Calculated properties

In experiments on Pb3V2O8 (R-3m), the volume is 16.27 Å³/atom (diffraction).
Q: What does r2SCAN meta-GGA give for beta-lead orthovanadate?
A: The cell volume per atom is 16 Å³ per atom.

In experiments on Ba2LaRuO6 (P-1), the volume is 15.59 Å³/atom (diffraction).
Task: estimate the r2SCAN meta-GGA result for Ba₂LaRuO₆ in C2/m.
Answer: cell volume per atom 16 Å³ per atom

Q: What does HSE06 hybrid DFT give for SrCa₂In₆O₁₂ in P6̄?
A: The cell volume per atom is 13 Å³ per atom.

Task: estimate the HSE06 hybrid DFT result for BaBAsO₅ in P3₁21.
Answer: theoretical minimum direct band gap 5.82 eV

Q: What does HSE06 hybrid DFT give for BaSrTa₂O₇ in Cmcm?
A: The theoretical minimum direct band gap is 4.42 eV.

Q: What does r2SCAN meta-GGA give for ScHf₄N₆ in C2/m?
A: The heat of formation is -1.9 eV per atom.

Task: estimate the r2SCAN meta-GGA result for the (101̄1) surface plane of LaAlSi₂ in P3̄m1.
Answer: surface energy 0.9 J m⁻²

Q: What does r²SCAN+rVV10 give for cadmoindite (cadmium indium sulfide)?
A: The shear modulus is 24 GPa and the Young's modulus E is 65 GPa.

Q: What does r2SCAN meta-GGA give for the (130) surface of Ti2TcSi6 in C222?
A: The surface energy is 1.8 J m⁻².

Task: estimate the r2SCAN meta-GGA result for scandium (Sc) in Fm3̄m.
Answer: net spin moment 0.9 μB/atom

In experiments on CuBr (F-43m), the volume is 23.03 Å³/atom (diffraction).
Q: What does HSE06+D3 give for zinc blende cuprous bromide?
A: The cell volume per atom is 22 Å³ per atom.

As measured, YBiO3 (defective fluorite-type cubic, Fm-3m) has a smallest direct gap of 3.6 eV (film, spectroscopic ellipsometry and optical transmission).
Task: estimate the HSE06 hybrid DFT result for YBiO₃ in R3c.
Answer: theoretical minimum direct band gap 4.52 eV

Task: estimate the r2SCAN meta-GGA result for HfZr₉In₂ in P4/mmm.
Answer: net spin moment 0.0 μB/atom

Q: What does r²SCANh give for Ba₇CaPt₈Te₈O₄₈ in P312?
A: The net spin moment is 0.0 μB/atom.

Q: What does r²SCAN+rVV10 give for the (103) surface of Li2CdSnTe4 in I-4?
A: The surface energy is 0.5 J m⁻².

Task: estimate the HSE06 hybrid DFT result for Cd₄BeSe₅ in I4̄.
Answer: theoretical minimum direct band gap 1.92 eV, theoretical band gap including spin-orbit coupling 1.78 eV, ρ_calc 5.44 g/cm3 and energy relative to the most stable decomposition products 23 meV atom⁻¹